DFT results

AgCrS2 (R3m), +1% biaxial strain in the (0001) plane / DFT-PBEsol / net magnetic moment 0.75 μB per atom
ordered CoBr1.5I0.5 (P-6m2, hexagonal) / DFT (LDA) / net magnetic moment 0.45 μB per atom
Co7Mo3W3 (R3m, rhombohedral), +3% uniaxial deformation along [0001] / DFT (LDA) / net magnetic moment 0.11 μB per atom
H4CoO2Cl2 (Immm) / PBE+U / net magnetic moment 0.33 μB per atom [experiment: H4CoO2Cl2 (C2/m): saturation moment per atom = 0.3333 μB (in a saturating field, 4 K, magnetization)]
Cr2AlAs (P21) / DFT-PBE / net magnetic moment 0.24 μB per atom
BaCaV2O6 (P-6m2), on the lattice of BaCaMn2O6 / DFT-PBE / net magnetic moment 0.10 μB per atom
CrNiSe2 (P-3m1, trigonal), +0.8% uniaxial deformation along [1-100] / HSEsol / net magnetic moment 0.50 μB per atom
Ge4Ir3La2Mn3 (P2/m, monoclinic), (001) in-plane biaxial strain of +1.5% / DFT-PBE / net magnetic moment 0.59 μB per atom
ordered MnSe0.5Te0.5 (P-4m2, tetragonal), cell parameters taken from Zn2SeTe / DFT-PBEsol / net magnetic moment 2.27 μB per atom
B3Co4 (C2/c, monoclinic), under an applied pressure of 10 GPa / DFT-PBEsol / net magnetic moment 0.10 μB per atom
Co7Cu3 (P3m1, trigonal) / DFT-PBE / net magnetic moment 1.15 μB per atom
Fe3Mo3N (Fd-3m, cubic), -3% uniaxial deformation along [110] / r2SCAN+rVV10 (remark: not the ground state) / net magnetic moment 1.02 μB per atom